Compound & Space group & System & expt. & Theory & Calculated band gap [eV] \\
\hline
pyrite-type platinum diphosphide & Pa-3 & - & - & DFT-PBEsol & 1.1 \\
InGaS3 (indium gallium sulfide) & P61 & +2% biaxial strain parallel to (0001), zero out-of-plane strain & unstrained InGaS3 (P61): band gap 2.73 eV (imaging spectroscopic ellipsometry) & DFT-HSE06 & 3.2 \\
copper aluminum disulfide & P42/m & using the CuAlSe2 cell parameters & unstrained CuAlS2 (chalcopyrite, I-42d): band gap 3.5 eV (298 K) & SCAN & 3.3 \\
Sc2IrCrO8 (scandium iridium chromium oxide) & Cmmm & - & - & vdW-DF-cx & 0.0 \\